Computed values

r2SCAN+rVV10 gives MoSe3TeW (P3m1, no. 156) a cell volume per atom of 21.8 Å^3/atom. r²SCAN gives Ta3NiB7 (Cmcm) a cell volume per atom of 9.0 Å^3/atom. r²SCAN predicts that As2CCa2Ru2 (C2/m, no. 12) has a cell volume per atom of 18.3 Å^3/atom. r2SCAN+U+rVV10 gives BeCoI4 (I-4, no. 82) a cell volume per atom of 34.2 Å^3/atom. r²SCAN predicts that CdK2O7P2 (C2/c, no. 15) has a cell volume per atom of 13.9 Å^3/atom. In experiments on it, the volume is 13.78 Å³/atom (diffraction). r²SCAN gives Rh4IrZn (Pmmm) a cell volume per atom of 13.8 Å^3/atom. r2SCAN+rVV10 gives Cl3KSn (Pnma, no. 62) a cell volume per atom of 27.5 Å^3/atom. r²SCAN gives Pd7Sn3 (C2/m, no. 12) a cell volume per atom of 16.5 Å^3/atom. r²SCAN gives BaGaGeSr (Amm2, no. 38) a cell volume per atom of 32.5 Å^3/atom. r²SCAN gives La2IrAu3Ga4 (P-4m2) a cell volume per atom of 20.3 Å^3/atom. r2SCAN+rVV10 gives Cd2Cl4Cs3F3 (Imm2, no. 44) a cell volume per atom of 26.1 Å^3/atom. r²SCAN gives GaNScTi2 (P4/mmm, no. 123) a cell volume per atom of 14.7 Å^3/atom.